DFT results

| Crystal | Space group | System | Functional | Remark | Result | expt. |
|---|---|---|---|---|---|---|
| LaHfNO2 | I212121, No. 24 | - | r2SCAN | - | calculated smallest direct gap 3.079 eV | LaHfNO2 (Pnma): band gap 3.35 eV |
| ScGaSi2O7 | C2, No. 5 | - | PBE | - | volume 11.2 Å³/atom | - |
| ZnTe | F-43m | +2.4% biaxial strain in the (001) plane, other dimensions held | r2SCAN | without LO-TO splitting | highest zone-center phonon frequency 162 cm-1 | unstrained ZnTe (zinc blende, F-43m): highest zone-centre phonon 177 cm⁻¹ (single crystal, 300 K, off-resonance Raman) |
| MoZrN2 | P63/mmc | - | PBEsol | - | volume 10.7 Å³/atom | - |
| GaAlPAs | Pmm2, No. 25 | (001) in-plane biaxial strain of +1%, no out-of-plane cell relaxation | PBEsol | - | mean distance to the nearest neighbour 2.415 Å; shortest distance from P to its first shell of neighbours 2.395 Å; longest distance from P to its first shell of neighbours 2.397 Å | - |
| MgIn | P4/mmm, No. 123 | (110) in-plane biaxial strain of +2%, no out-of-plane cell relaxation | PET-OMat-S (machine-learned potential) | doubtful: it relaxed to a cell whose proportions differ from the given one's by over 8% | energy relative to the unstrained cell 5.004 meV/atom; mean in-plane stress, positive in tension 1.630 GPa | - |
| sphalerite-type cadmium telluride | - | - | r2SCAN | - | mean electron effective mass 0.09 m_e | electron mass 0.096 m_e (zincblende, 298 K) |
| cubic Laves phase HfW2 | - | - | PBEsol | - | lowest optical phonon at the zone centre (negative if imaginary) 132.1 cm⁻¹ | - |
| tetragonal hafnium oxide | - | ε = +2% along [001], all other strain components zero | GW (G₀W₀@PBE) | - | calculated smallest direct gap 6.193 eV | unstrained HfO2 (monoclinic, P21/c): smallest direct gap 5.61 eV (powder, 300 K, diffuse reflectance) |
| CsPbIBr2 (cesium lead iodide dibromide) | P4/mmm, No. 123 | fixed CsPbICl2 cell | PBEsol | - | calculated smallest direct gap 0.640 eV | - |
| LaTaO4 (lanthanum tantalate) | P2/c, No. 13 | - | MACE-MPA-0 (machine-learned potential) | - | volume 14.1 Å³/atom | LaTaO4 (Cmc21): volume 13.72 Å³/atom (diffraction) |
| HgSnSeTe | Ima2 | at 3 GPa | TPSS | - | calculated band gap 0.00 eV | - |
| Ge3SiO8 | P2 | +3% uniaxial strain along [100] | rigid-ion Morse (force field) | - | energy relative to the unstrained cell 9.467 meV/atom; uniaxial stress, positive in tension 11.06 GPa | - |
| Ga3AlN4 | P3m1, No. 156 | (10-10) in-plane biaxial strain of +1%, no out-of-plane cell relaxation | BLYP+D3 | doubtful: it includes the strain energy of another functional's geometry | energy relative to the unstrained cell -6.659 meV/atom | - |
| Mo4Se7Te | Cm, No. 8 | -1% [001] uniaxial strain | GFN1-xTB (tight binding) | - | calculated smallest direct gap 1.260 eV | - |
| HgCd4Te5 | I-4, No. 82 | - | r2SCAN | - | hole mass (harmonic mean over directions) 0.161 m_e | - |
| spinel V3O4 | - | +2.4% (001) biaxial strain | MS2 | - | volume 11.0 Å³/atom | - |
| SrTiO3 | P4mm | +1.6% biaxial strain in the (001) plane, other dimensions held | rigid-ion Morse (force field) | doubtful | lowest optical phonon at the zone centre (negative if imaginary) 156.1 cm⁻¹ | - |
| TiSn2SiO8 | Cmm2, No. 35 | - | PBEsol | - | volume 10.6 Å³/atom | - |
| Mg2GeSiN4 | Pc, No. 7 | - | PET-OMat-S (machine-learned potential) | without LO-TO splitting | highest zone-center phonon frequency 854 cm-1 | - |
| PbSiSe3 | R3m, No. 160 | - | rev-vdW-DF2 | without LO-TO splitting | highest zone-center phonon frequency 412 cm-1 | - |
| Na6ZnGa2 | R-3m | - | PET-MAD-S 1.6 (machine-learned potential) | without LO-TO splitting | highest zone-center phonon frequency 245 cm-1 | - |
| Na2AgBi3S6 | C2/m | +0.5% biaxial strain in the (001) plane | r2SCAN | - | calculated smallest direct gap 1.748 eV | - |
| Ni3Ga2Sn2 | Cm | +1% uniaxial strain along [100] | PBE | - | volume 16.6 Å³/atom | - |